Computed values

1. V7CrAs2P4 (space group Cmcm): PBE largest spin moment on one atom 0.000 μB
2. chalcopyrite ZnSiAs2: HSE06 calculated band gap 1.79 eV [lab value: band gap = 1.7 eV]